Calculated properties

When Rh2Sn (Pnma) is calculated with GGA-PBE, the N(E) within ~0.4 eV of EF is 0.778 states/eV per atom.

We ran GGA-PBEsol on HfZrO4 (Pc) (+2% biaxial strain in the (010) plane) and found that its lattice parameter a is 5.128 Å, its length of lattice vector b is 5.158 Å, its unit-cell edge length c is 5.148 Å, its crystal density is 8.139 g/cm^3, its mean nearest-neighbour distance is 2.080 Å and its shortest center-to-vertex distance in the Hf coordination polyhedron is 2.048 Å.

When ZrSiCSn (P3m1) is calculated with AM05 (remark: doubtful), the average Fermi velocity is 2.604 10⁵ m/s.

When Mg4SnSiO8 (P2/m) (pressure: 12 GPa) is calculated with GGA-PBE, the electron effective mass is 0.37 m_e.

We ran LDA on ZrTaSi4 (Pmma) and found that its volume is 15 Å^3/atom.

When ZnSnGe2O4 (I4mm) is calculated with r2SCAN+rVV10 (remark: doubtful: it includes the strain energy of another functional's geometry), the ΔEf is -1.3 eV atom⁻¹.

We ran GGA-PBEsol on barium aluminum tantalate (P4/mmm) (remark: without LO-TO splitting) and found that its top zone-centre optical mode is 707 cm-1.

When Ni3Cu (I4/mmm) is calculated with GGA-PBE, the N(E) within ~0.2 eV of EF is 1.252 states/eV per atom, the average Fermi velocity is 2.122 10⁵ m/s, the spin polarisation near the Fermi level is -68.03 %, the largest single-site spin moment (m_max) is 0.559 μB and the energy per atom referenced to the R-3m structure is 14.02 meV atom⁻¹.

We ran optB88-vdW+U on VCuCl2F (C2/m) (at 4.5 GPa) and found that its largest single-site spin moment (m_max) is 2.644 μB.

We ran HSE on SnSi2O6 (C2) and found that its theoretical minimum direct band gap is 5.435 eV.

When IrIn (Pm-3m) (+3% biaxial strain in the (001) plane, other dimensions held) is calculated with PET-OMat-S (machine-learned potential) (remark: without LO-TO splitting), the top zone-centre optical mode is 129 cm-1.

We ran PET-MAD-S 1.6 (machine-learned potential) on beta-brass (CuZn) and found that its GH is 35.26 GPa, its E_Hill is 96.11 GPa, its elastic modulus C11 is 123.5 GPa, its elastic modulus C12 is 113.4 GPa, its elastic modulus C44 is 94.63 GPa and its Poisson's ratio (Voigt–Reuss–Hill average) is 0.363. Experimentally, it has a shear modulus of 36.9 GPa (298 K, Hill average of single-crystal elastic constants, ultrasonic), a C11 of 129.1 GPa (bcc, single crystal, ordered), a C12 of 109.7 GPa (298 K, adiabatic), a C44 of 82.4 GPa (298 K, adiabatic) and a Poisson's ratio of 0.356 (298 K, adiabatic, Hill average of single-crystal elastic constants, ultrasonic). Experimentally, CuZn (bcc) has a Young's modulus of 98.067 GPa (polycrystal).

We ran GGA-PBE on Ti3AlN4 (C2/m) and found that its average nearest-neighbor distance at the 6-coordinate Ti site is 2.129 Å.

We ran RPBE on a sheet of In2Sb4Te9 and found that its valence band maximum below the vacuum level is 4.7 eV.

We ran GGA-PBEsol on NaBa4Bi3O (I4/mcm) (+3% uniaxial deformation along [001], cell otherwise fixed) and found that its mean nearest-neighbour distance is 2.900 Å, its shortest center-to-vertex distance in the Ba coordination polyhedron is 2.560 Å and its maximum first-shell Ba–neighbour separation r_max is 2.560 Å.

We ran MACE-MPA-0 (machine-learned potential) on fluorite titanium dioxide (Fm-3m) and found that its volume is 9 Å^3/atom. Experiment gives TiO2 (P42/mnm) a volume of 10.40 Å³/atom (diffraction).

We ran GGA-PBEsol on Ba2Zr2Ge3O12 (R-3) and found that its ΔEf is -2.5 eV atom⁻¹.

We ran revPBE on GeCr2SiS6 (R3) (remark: not the ground state) and found that its magnetic moment per atom is 0.6 μ_B/atom.

We ran MACE-MPA-0 (machine-learned potential) on Cs2CuYBr6 (Fm-3m) and found that its volume is 34 Å^3/atom.

When GaAl5As6 (Pmm2) (-3% biaxial strain in the (001) plane) is calculated with PET-OMat-S+D3(BJ) (machine-learned potential), the volume is 22 Å^3/atom.

We ran GGA-PBEsol on Fe4Pd2AlBi (R3m) and found that its crystal density is 9.858 g/cm^3, its mean nearest-neighbour distance is 2.514 Å, its lattice parameter a is 4.252 Å, its unit-cell edge length c is 21.70 Å and its average nearest-neighbor distance at the 12-coordinate Fe site is 2.765 Å.

We ran GGA-PBEsol on cubic aluminum phosphide (+1.6% uniaxial deformation along [110], cell otherwise fixed) and found that its strain-induced change in total energy is 2.486 meV atom⁻¹ and its stress along the uniaxial loading direction (positive for tension) is 2.431 GPa.

We ran GGA-PBE on La10MnGa3 (P63/mmc) and found that its magnetic moment per atom is 0.1 μ_B/atom.

We ran GGA-PBEsol on Hf3Ti2O10 (I4/mmm) (remark: doubtful) and found that its electron effective mass is 1.17 m_e.

When MnAl3N (P4/mmm) is calculated with SevenNet-l3i5 (machine-learned potential) (remark: doubtful: it relaxed to a cell whose proportions differ from the given one's by over 8%), the elastic modulus C44 is 3.66 GPa.

We ran GGA-PBE on Ti2SiGeN4O2 (P1) (+1% (001) biaxial strain) and found that its orientationally averaged effective hole mass (harmonic average) is 1.757 m_e.

When rhombohedral BaTiO3 (R3m) is calculated with vdW-DF-cx, the orientationally averaged effective hole mass (harmonic average) is 1.155 m_e.

We ran rSCAN on zinc metasilicate (R32) (remark: doubtful: it includes the strain energy of another functional's geometry) and found that its ΔEf is -2.2 eV atom⁻¹. As measured, ZnSiO3 (phase not stated) has a formation enthalpy of -294.6 kcal/mol (298 K).

When HfZrSnO6 (P3m1) is calculated with vdW-DF-cx, the electron effective mass is 0.64 m_e.

We ran LDA on W2ReO9 (Cmmm) (-0.75% [100] uniaxial strain) and found that its volume is 13 Å^3/atom.

When RbMg2AsSe (I-4m2) (-0.5% (001) biaxial strain) is calculated with GGA-PBEsol, the volume is 32 Å^3/atom.

We ran GGA-PBE on CuLi2F3 (I4/mmm) and found that its ΔEf is -2.2 eV atom⁻¹.